First-principles data

Q: What does HSE06 give for BaC2 [C2/c]?
A: The lattice parameter a is 7.571 angstrom, the unit-cell parameter b is 4.770 angstrom, the cell parameter along the c axis is 8.194 angstrom, the crystal density is 3.836 g cm⁻³, the mean nearest-neighbour distance is 1.820 angstrom and the conventional-cell β is 109.2 °.
When BaC2 (tetragonal, I4/mmm) is measured, the density is 3.895 g/cm³ (X-ray).

Q: What does PBEsol give for IrPt2Cu [Pmmm]?
A: The lattice parameter a is 2.715 angstrom, the unit-cell parameter b is 3.833 angstrom, the cell parameter along the c axis is 5.372 angstrom, the crystal density is 19.18 g cm⁻³ and the mean nearest-neighbour distance is 2.676 angstrom.

Task: estimate the r²SCAN result for Mg2SiO4 [P-3m1].
Answer: lattice parameter a 5.925 angstrom, cell parameter along the c axis 4.774 angstrom, crystal density 3.219 g cm⁻³, mean nearest-neighbour distance 1.767 angstrom and average distance from Si to its 4 nearest neighbors 1.646 angstrom
In the lab, Mg2SiO4 (forsterite, Pnma) shows a density of 3.22 g/cm³ (specific gravity).

Q: What does r2SCAN+rVV10 give for CoI3 [R-3] (at 4.5 GPa)?
A: The lattice parameter a is 6.440 angstrom, the cell parameter along the c axis is 17.99 angstrom, the crystal density is 6.780 g cm⁻³, the mean nearest-neighbour distance is 2.551 angstrom, the d_min(I–first shell) is 2.551 angstrom and the distance from I to its farthest first-shell neighbor is 2.557 angstrom.

Task: estimate the r²SCAN result for Ga2CS [I-42d] (remark: doubtful: two programs disagree under PBEsol).
Answer: lattice parameter a 5.072 angstrom, cell parameter along the c axis 9.810 angstrom, mean nearest-neighbour distance 2.086 angstrom, d_min(C–first shell) 1.977 angstrom and distance from C to its farthest first-shell neighbor 1.977 angstrom

Q: What does r²SCAN give for zinc-blende MgSe [F-43m]?
A: The lattice parameter a is 5.947 angstrom, the crystal density is 3.261 g cm⁻³, the mean nearest-neighbour distance is 2.575 angstrom, the d_min(Se–first shell) is 2.575 angstrom and the distance from Se to its farthest first-shell neighbor is 2.575 angstrom.
Measurements on MgSe (rock salt, Fm-3m) find a density of 4.21 g/cm³.

Task: estimate the r²SCAN result for ilmenite-type ZnSiO3 [R-3] (at 2.5 GPa).
Answer: lattice parameter a 4.734 angstrom, cell parameter along the c axis 13.70 angstrom, crystal density 5.302 g cm⁻³, mean nearest-neighbour distance 1.806 angstrom, d_min(Si–first shell) 1.765 angstrom and distance from Si to its farthest first-shell neighbor 1.808 angstrom
Experiment gives ZnSiO3 (ilmenite, R-3) at ambient pressure a = 4.746, c = 13.757 Å and a density of 5.253 g/cm³ (X-ray density, powder X-ray diffraction).

Q: What does r2SCAN+rVV10 give for SnBr2 [C2/m] (+1.5% uniaxial strain along [100])?
A: The lattice parameter a is 13.35 angstrom, the unit-cell parameter b is 4.250 angstrom, the cell parameter along the c axis is 9.942 angstrom, the crystal density is 4.922 g cm⁻³, the mean nearest-neighbour distance is 2.886 angstrom and the d_min(Sn–first shell) is 2.797 angstrom.
Experimentally, unstrained SnBr2 (Pnma) has a density of 4.923 g/cm³.

Q: What does r²SCAN give for wurtzite ZnTe [P63mc]?
A: The lattice parameter a is 4.313 angstrom, the cell parameter along the c axis is 7.097 angstrom, the crystal density is 5.606 g cm⁻³, the mean nearest-neighbour distance is 2.646 angstrom, the d_min(Zn–first shell) is 2.646 angstrom and the distance from Zn to its farthest first-shell neighbor is 2.652 angstrom.
Measurements on it find a = 4.31, c = 7.09 Å (wurtzite, 298 K). Measurements on ZnTe (F-43m) find a density of 5.72 g/cm³.

Q: What does HSE06 give for MgCd3S3Se [P3m1] (at 4 GPa)?
A: The lattice parameter a is 4.091 angstrom, the cell parameter along the c axis is 13.31 angstrom, the crystal density is 4.621 g cm⁻³, the mean nearest-neighbour distance is 2.488 angstrom, the d_min(Mg–first shell) is 2.445 angstrom and the distance from Mg to its farthest first-shell neighbor is 2.526 angstrom.

Task: estimate the r²SCAN result for α-SrSiO3 [C2/c].
Answer: lattice parameter a 12.35 angstrom, unit-cell parameter b 7.152 angstrom, cell parameter along the c axis 10.89 angstrom, crystal density 3.648 g cm⁻³, mean nearest-neighbour distance 1.782 angstrom and conventional-cell β 111.6 °
As measured, it has a = 12.305, b = 7.129, c = 10.861 Å (single crystal, single-crystal diffraction, on the paper's own axes) and a density of 3.65 g/cm³ (monoclinic).

Q: What does r2SCAN+D3(BJ) give for ordered Mo0.5W0.5Se2 [P-6m2]?
A: The lattice parameter a is 3.299 angstrom, the cell parameter along the c axis is 13.04 angstrom, the crystal density is 8.045 g cm⁻³, the mean nearest-neighbour distance is 2.527 angstrom and the average distance from Se to its 3 nearest neighbors is 2.527 angstrom.

Task: estimate the r²SCAN result for La2Sc3P4As [Imm2] (+2.4% (010) biaxial strain).
Answer: lattice parameter a 4.095 angstrom, unit-cell parameter b 5.681 angstrom, cell parameter along the c axis 20.48 angstrom, crystal density 4.263 g cm⁻³, mean nearest-neighbour distance 2.807 angstrom and d_min(As–first shell) 2.768 angstrom

Q: What does HSE06 give for KAu2PSe4 [I222] (at 6 gigapascals)?
A: The lattice parameter a is 6.408 angstrom, the unit-cell parameter b is 7.588 angstrom, the cell parameter along the c axis is 7.751 angstrom, the crystal density is 6.872 g cm⁻³, the mean nearest-neighbour distance is 2.389 angstrom and the d_min(P–first shell) is 2.203 angstrom.

Task: estimate the r²SCAN result for GaAl3N3P [Cm].
Answer: lattice parameter a 12.17 angstrom, unit-cell parameter b 3.310 angstrom, cell parameter along the c axis 5.738 angstrom, crystal density 3.610 g cm⁻³, mean nearest-neighbour distance 1.961 angstrom and conventional-cell β 117.1 °

Task: estimate the PBEsol result for CuInTe2 [Cm].
Answer: lattice parameter a 7.524 angstrom, unit-cell parameter b 4.356 angstrom, cell parameter along the c axis 7.615 angstrom, crystal density 6.114 g cm⁻³, mean nearest-neighbour distance 2.618 angstrom and average distance from In to its 4 nearest neighbors 2.828 angstrom
As measured, CuInTe2 (chalcopyrite, I-42d) has a density of 6.1 g/cm³.